Compound	Space group	Method	Volume per atom [Å³/atom]	experiment
Au1 I3 Rb1	C2/m	r2SCAN0	42.8	volume = 40.85 Å³/atom (295 K, diffraction)
RbTi2(PO4)3	R-3c	revPBE	13.9	volume = 12.97 Å³/atom (295 K, diffraction)